MACE-MPA-0 (machine-learned potential) predicts that Y2HfGeO7 (Cm) (at 5 GPa) has a volume of 12.3 Å³/atom.
PBEsol predicts that stannite Cu<sub>2</sub>CdSnSe<sub>4</sub> (+1% axial strain in the [110] direction) has a volume of 24.1 Å³/atom. When unstrained Cu2CdSnSe4 (I-42m) is measured, the volume is 24.26 Å³/atom (diffraction).
r²SCAN predicts that the Ag-Cu-Sn compound AgCu<sub>2</sub>Sn (#187) ((0001) biaxial strain, ε = -0.8%) has a volume of 17.6 Å³/atom.
PBE predicts that indium gallium phosphide (InGa<sub>2</sub>P<sub>3</sub>) (#156) (at a pressure of 1.5 GPa) has a volume of 22.6 Å³/atom.